CsCdInTe3 [C2/c] by BEEF-vdW → calculated lowest direct bandgap 1.18 eV; vs measured: band gap 1.78 eV (direct)
cubic Cs2AgBiBr6 by HSE06 → calculated band gap E_g 2.22 eV; vs measured: band gap 2.19 eV (double perovskite)
MgAl2O4 spinel [Fd-3m] by LAK → formation energy -3.23 eV atom⁻¹; vs measured: formation enthalpy -2307.8 kJ/mol, or -3.417 eV/atom (spinel)
zinc-blende ZnS by revPBE (remark: of the electrons alone, at long wavelengths) → n 2.42, birefringence 0.000; vs measured: refractive index 2.3 (cubic, at 1060 nm, 298 K); ZnS (wurtzite, P63mc): size of the birefringence 0.02
delafossite LaCuO2 [R-3m] by rVV10 → length of lattice vector a 3.876 Å, unit-cell parameter c 17.123 Å; vs measured: a = 3.833, c = 17.092 Å (delafossite)
orthorhombic CaZrO3 [Pnma] by r2SCANh → atomic volume 12.8 A^3/atom; vs measured: volume 12.87 Å³/atom (diffraction)
ErPt3 [Pm-3m] by r2SCAN → atomic volume 16.8 A^3/atom; vs measured: volume 16.63 Å³/atom (diffraction)
TlBiTe2 [R-3m] by HSE06 → formation energy -0.34 eV atom⁻¹